FeRh, (110) thin film, about 11 Å thick, with Zr for the outermost Fe by PBEsol => net magnetic moment μ 1.17 μ_B/atom
Hf<sub>4</sub>TiCrC<sub>2</sub>N<sub>4</sub> (#38) by PBEsol (remark: doubtful) => net magnetic moment μ 0.20 μ_B/atom
monoclinic Co<sub>3</sub>Se<sub>4</sub> by PBEsol => net magnetic moment μ 0.04 μ_B/atom
Cu<sub>2</sub>MnSnS<sub>4</sub> (#42) by PBEsol => net magnetic moment μ 0.60 μ_B/atom [experimental value: Cu2MnSnS4 (I-42m): saturation moment per atom = 0.5875 μB (in a saturating field, 1.4 K, vibrating-sample magnetometry)]
BiFeO<sub>3</sub> (#161) by PBEsol (remark: not the ground state) => net magnetic moment μ 0.64 μ_B/atom [experimental value: BiFeO3 (perovskite): saturation moment per atom = 0.01 μB (in a saturating field, 5 K, weak ferromagnetism of canted antiferromagnet, epitaxial film, SQUID magnetometry)]
CoPt2Cu (Pmmm) by PBEsol => net magnetic moment μ 0.65 μ_B/atom
Co3NiSiGe (Pm) by SCAN => net magnetic moment μ 0.39 μ_B/atom
Li<sub>4</sub>Fe<sub>4</sub>P<sub>2</sub>SbAs (#107) by PBE => net magnetic moment μ 0.07 μ_B/atom